Within r2SCAN+rVV10+SOC, YInGe2O7 [C2] (under biaxial strain of +1% in the (001) plane) is found to have an energy relative to the unstrained cell of 1.510 meV/atom and a mean in-plane stress, positive in tension of 1.811 GPa. Within PET-OMat-S (machine-learned potential), Ac2SeSBr2 [P-4m2] (under biaxial strain of +1.5% in the (001) plane) is found to have a volume of 34 Å³/atom. molybdenum tungsten selenide (Mo2WSe6) [Cm] (P = 1.5 GPa) was studied in PET-OMat-S+D3(BJ) (machine-learned potential), where its lowest optical phonon at the zone centre (negative if imaginary) equals 120.3 cm⁻¹. Within GGA-PBEsol, the Hf-Sc-Pd-Au compound HfSc3Pd2Au6 [I4mm] is found to have a bulk modulus of 149 GPa. Ba2SrAl2MoO9 [P-3m1] was studied in HSE, where its theoretical band gap equals 2.8 eV. Within r²SCAN, the Ti-W-Co compound TiW2Co [Imm2] (remark: without LO-TO splitting) is found to have a highest zone-center phonon frequency of 303 cm-1. V2In [I4/mmm] was studied in r²SCAN, where its volume equals 16 Å³/atom. titanium carbide (Ti4C3) [I4/mmm] was studied in HSE, where its theoretical band gap equals 0.0 eV. Within DFT-LDA, CdCu2SiSe4 [I-42m] is found to have a formation energy of -0.4 eV/atom. Within GGA-PBEsol, Zr2CN [P3m1] is found to have a density of states within about 0.4 eV of the Fermi level of 0.250 states/eV per atom. Within PBEsol+D3, InAl2As2Sb [P3m1] is found to have a bulk modulus of 62 GPa. Fr4Au4SeS3 [Imm2] was studied in r2SCAN+rVV10, where its formation energy equals -0.9 eV/atom. the Ba-Ir-Ni-Ga compound BaIrNiGa [R3m] was studied in r²SCAN, where its formation energy equals -0.4 eV/atom. scandium aluminum nitride (ScAlN2) [P3m1] was studied in evGW@r2SCAN, where its theoretical smallest direct gap equals 5.152 eV. Within GGA-PBEsol, L-Mg2NF (under biaxial strain of +2% in the (110) plane) is found to have a theoretical band gap of 2.1 eV. Within SCAN+rVV10, yttrium gallium hydride (YGaH6) [R-3m] (under biaxial strain of +1% in the (0001) plane) is found to have a volume of 9 Å³/atom. Within GGA-PBEsol, the Pt-Al compound PtAl [P4/nmm] is found to have a formation energy of -1.0 eV/atom. Experiment gives PtAl (P213) a formation enthalpy of -47.95 kcal/mol (298 K). Within DFT-LDA, wurtzite InP [P63mc] is found to have a theoretical smallest direct gap of 0.448 eV. In experiments on InP (P63mc), the band gap is 1.42 eV (nanostructure, 300 K, photoluminescence). Within MACE-MPA-0 (machine-learned potential), cesium indium sulfide (CsInS2) [I-4m2] is found to have a bulk modulus of 27 GPa. the Al-Y compound Al5Y [P4/mmm] was studied in optB88-vdW (remark: doubtful: it includes the strain energy of another functional's geometry), where its formation energy equals -0.2 eV/atom. Within rev-vdW-DF2, the Mn-Ru-Ga compound MnRu2Ga [R-3m] is found to have a net magnetic moment of 0.0 μB/atom. zinc-blende BeSe [F-43m] (under biaxial strain of +1.6% in the (110) plane) was studied in GFN1-xTB (tight binding), where its energy relative to the unstrained cell equals 5.690 meV/atom and its mean in-plane stress, positive in tension equals 3.256 GPa. GeBi2Se4 [R-3m] was studied in DFT-LDA, where its lowest optical phonon at the zone centre (negative if imaginary) equals 36.25 cm⁻¹. AgBTe2 [I-42d] was studied in r²SCAN, where its volume equals 24 Å³/atom.